Calculated properties

PBEsol0 predicts that Ca2MgWO6 (Fm-3m) has a theoretical band gap of 4.93 eV. GGA-PBE predicts that hawleyite (CdS) has a formation energy of -0.66 eV/atom. Experimentally, it has a formation enthalpy of -148 kJ/mol (give or take 0.022, at 298 K, by oxide melt solution calorimetry).